First-principles data

With vdW-DF2, we obtain for RbSn2Br5 (space group I4/mcm) an atomic volume of 36.1 Å³/atom.
Calculations on YCrO4 (space group I41/amd) with revTPSS yield an atomic volume of 13.3 Å³/atom. Experiment gives YCrO4 (I41/amd) a volume of 13.17 Å³/atom (diffraction).
With MS2, we obtain for CsCuS6 (space group P-1) an atomic volume of 26.7 Å³/atom. When CsCuS6 (P-1) is measured, the volume is 25.24 Å³/atom (diffraction).
With LAK, we obtain for hexagonal TbInO3 (space group P63cm) an atomic volume of 14.5 Å³/atom. Measurements on it find a volume of 14.14 Å³/atom (273 K, diffraction).
With LDA, we obtain for A15 Mo3Al an atomic volume of 14.6 Å³/atom.
With PBE+D3, we obtain for C16 Zr2Ni (space group I4/mcm) an atomic volume of 17.7 Å³/atom. As measured, Zr2Ni (I4/mcm) has a volume of 18.47 Å³/atom (diffraction).
Calculations on hcp Ru (space group P63/mmc) with PBEsol yield an atomic volume of 13.3 Å³/atom. Experiment gives Ru (P63/mmc) a volume of 13.57 Å³/atom (diffraction).
Calculations on Ru2MnGe (space group Fm-3m) with PBE+D3 yield an atomic volume of 13.1 Å³/atom.
With LDA, we obtain for Sc2Co (space group I4/mcm) an atomic volume of 17.1 Å³/atom. Experiment gives it a volume of 19.04 Å³/atom (diffraction).
With vdW-DF2, we obtain for molybdite (MoO3) an atomic volume of 13.8 Å³/atom. Measurements on it find a volume of 12.69 Å³/atom (diffraction).
With optB86b-vdW, we obtain for Tl2Hg3S4 (space group C2/c) an atomic volume of 25.9 Å³/atom. In the lab, Tl2Hg3S4 (C2/c) shows a volume of 25.07 Å³/atom (293 K, diffraction).
With r2SCAN0, we obtain for LaNiC2 (space group Amm2) an atomic volume of 13.8 Å³/atom.